Q: What does DFT (LDA) give for rhombohedral PbHgS2 (No. 160)?
A: The cell volume per atom is 28.8 A^3/atom.

Task: estimate the MACE-MPA-0 (machine-learned potential) result for hexagonal Sc5Sn3 (No. 193).
Answer: cell volume per atom 23.6 A^3/atom
Experimentally, it has a volume of 22.85 Å³/atom (diffraction).

Q: What does DFT-PBEsol give for In5N2Sb3 (R3m)?
A: The heat of formation is 0.28 eV atom⁻¹.

Q: What does DFT-PBEsol give for K2CoI4 (P21/m) (+1.6% biaxial strain in the (001) plane, other dimensions held)?
A: The largest atomic spin magnetic moment is 2.231 Bohr magnetons, the E_strain is 1.150 meV per atom and the mean in-plane stress σ∥ (positive = tensile) is 0.309 GPa.

Q: What does SevenNet-l3i5 (machine-learned potential) give for monoclinic MgSc6HfO12 (No. 5)?
A: The cell volume per atom is 14.2 A^3/atom.

Task: estimate the DFT-r2SCAN result for a nanosheet of gallium(III) iodide (in the unit cell of InI3).
Answer: calculated E_gap 1.93 eV

Q: What does SevenNet-l3i5+D3(BJ) (machine-learned potential) give for rhombohedral LiSbO2 (No. 166)?
A: The heat of formation is -1.36 eV atom⁻¹.

Task: estimate the r2SCAN+rVV10 result for cubic Fe3N4 (No. 227) (in the unit cell of Fe3O4).
Answer: magnetization M 0.01 μB/atom